DFT results

ordered ZnSnP1.5As0.5 (space group C2), (010) in-plane biaxial strain of +1% by GLLB-SC → electron effective mass 0.07 mₑ
ordered PbS0.5Se0.5 (space group P4/mmm), under uniaxial strain of +1% in the [001] direction by PBEsol → volume 27.3 Å³ per atom
Ag2PtNi (space group P3m1) by SevenNet-0 (machine-learned potential) (remark: without LO-TO splitting) → highest phonon wavenumber at q = 0 (without LO–TO splitting) 233 cm-1
NaYAsBr (space group P4/mmm), (001) biaxial strain, ε∥ = -3%, ε⊥ = 0 by optB88-vdW (remark: doubtful) → average DOS within approximately ±0.2 eV of the Fermi level 0.030 states/eV per atom
Mg2Cr3AlO8 (space group C2/m) by r2SCAN → net spin moment 0.21 μB per atom
TiCoGe (space group P-62m), (11-20) biaxial strain, ε∥ = +2.4%, ε⊥ = 0 by PET-OMat-S (machine-learned potential) → strain energy per atom 17.39 meV per atom, mean biaxial stress (tension positive) 7.958 GPa
Sn2Si4C5Ge (space group P3m1), (10-10) in-plane biaxial strain of +2.4% by r2SCAN → lattice parameter c 17.31 Å, theoretical density 4.686 g/cm^3, mean nearest-neighbour distance 1.998 Å, shortest C–X distance (X in the first shell) 1.884 Å, largest C–ligand distance in the first coordination shell 2.266 Å, out-of-plane strain ε⊥ for the (10-10) orientation -1.094 %
ZrRuN2 (space group R-3m) by HSE06@PBE → calculated energy gap 1.72 eV
cubic perovskite lead hafnium oxide by PBEsol → enthalpy of formation -2.63 eV per atom
PbFI, 2D sheet by PBE → length of lattice vector a 4.216 Å, mean nearest-neighbour distance 2.855 Å, out-of-plane distance between the outermost atoms 6.258 Å, shortest I–X distance (X in the first shell) 3.402 Å, largest I–ligand distance in the first coordination shell 3.773 Å
SiWO5 (space group Pm), (001) in-plane biaxial strain of +0.5% by PBEsol → strain energy per atom 0.014 meV per atom, mean biaxial stress (tension positive) 0.400 GPa
c-boron nitride by HSE06@PBE → calculated energy gap 5.85 eV [experiment: band gap = 6.0 eV (cubic)]
SnPtSe4 (space group P-3m1) by rVV10 → calculated energy gap 0.00 eV
Cd4ZnHgTe6 (space group Pm), under uniaxial strain of +0.75% in the [010] direction by r2SCAN → volume 34.2 Å³ per atom
La2O2Te (space group I4/mmm), on the lattice of Gd2O2Te by SevenNet-l3i5+D3(BJ) (machine-learned potential) (remark: without LO-TO splitting) → highest phonon wavenumber at q = 0 (without LO–TO splitting) 456 cm-1
Mo3S5Te, 2D sheet by PBEsol → electron effective mass 0.71 mₑ
B2 cobalt monoaluminide by EAM (force field) → volume 10.9 Å³ per atom
Cu3Ni (space group I4/mmm), under uniaxial strain of +1% in the [100] direction by r2SCAN → volume 11.2 Å³ per atom
Hf3NbTi2C6 (space group C2/m), (001) biaxial strain, ε∥ = +1%, ε⊥ = 0 by PBE → mean nearest-neighbour distance 2.254 Å, shortest Ti–X distance (X in the first shell) 2.221 Å, largest Ti–ligand distance in the first coordination shell 2.259 Å
B4As3Sb (space group Cm), (001) biaxial strain, ε∥ = -3%, ε⊥ = 0 by AM05 → strain energy per atom 28.90 meV per atom, mean biaxial stress (tension positive) -11.11 GPa
NbP (niobium monophosphide) (space group I4_1md) by r2SCAN → GH 114.0 GPa, E_VRH 285.4 GPa, C11 337.6 GPa, C12 146.6 GPa, C13 123.3 GPa, C33 278.3 GPa [experiment: C11 = 350 GPa (tetragonal non-centrosymmetric, single crystal, 77 K, ultrasound pulse-echo), C33 = 280 GPa (tetragonal, 1.8 K, ultrasound pulse-echo with density)]
SrPd2AsSb (space group I4mm) by PET-MAD-S 1.6 (machine-learned potential) → enthalpy of formation -0.82 eV per atom
ordered HfSe0.75S1.25 (space group Cm) by PBEsol+D3(BJ)-ATM → enthalpy of formation -1.55 eV per atom
ScHf2Zr (space group Pmm2) by PET-OMat-S (machine-learned potential) → softest optical mode frequency at q = 0 (negative if unstable) 82.70 cm-1